Computed values

crystal, space group, case, functional, volume [Å³/atom], experiment
NiPd2In3, P-3m1, -, LDA, 16, -
SbCu, P6_3/mmc, -, r2SCAN, 19, -
ZrNbAlC, P-3m1, -, r2SCAN, 16, -
HfTaSe4, C2/m, -, r2SCAN+D3(BJ), 24, -
AlB3P3As, Pm, -, SG4, 14, -
SbAsP2, Cm, -, r2SCAN+D3(BJ), 25, -
Ti2V3Mn, R-3m, -, HISS, 14, -
MgZnO2, P-6m2, -, PBEsol, 11, -
Ta3S2, I4/mmm, -, vdW-DF2, 20, Ta3S2 (Aem2): volume 18.05 Å³/atom (diffraction)
KAlS2, P-4m2, -, r2SCAN+D3(BJ), 26, -
In3Ga2P2Sb3, C2, -0.8% biaxial strain in the (010) plane, r2SCAN, 28, -
CO2, R-3c, -, LDA, 12, "CO2 (Pa-3): volume 14.82 Å³/atom (150 K, diffraction)"